Zr3Nb4In (P4/mmm) by r2SCAN+rVV10 -> bulk modulus B 128 GPa
B2 ScRu by r2SCAN -> bulk modulus B 152 GPa
rhombohedral BiI3 (R-3) by r2SCAN+rVV10 -> bulk modulus B 12 GPa [experiment: bulk modulus 14 GPa (trigonal layered R-3, synchrotron XRD in diamond anvil cell)]
Sc2Be2Se (P-6m2) by PBEsol -> bulk modulus B 89 GPa
LiZrPdIn (F-43m) by r2SCAN -> bulk modulus B 113 GPa
HoScHg (Pnma) by r2SCAN -> bulk modulus B 72 GPa
CoFeO2(OH)2 (C2/m) by r2SCAN+rVV10 -> bulk modulus B 132 GPa
scheelite HfGeO4 by r2SCAN+rVV10 -> bulk modulus B 244 GPa [experiment: bulk modulus 242 GPa (high-pressure angle-dispersive powder X-ray diffraction)]
As2Te3 (Pnn2) by r2SCAN+rVV10 -> bulk modulus B 19 GPa [experiment: As2Te3 (C2/m): bulk modulus 24 GPa (powder, high-pressure X-ray diffraction)]
NdCuO3 (R-3c) by r2SCAN+U -> bulk modulus B 182 GPa
La2CuAlO6 (R-3) by r2SCAN+U -> bulk modulus B 181 GPa
HfAl2 (Fd-3m) by r2SCAN -> bulk modulus B 128 GPa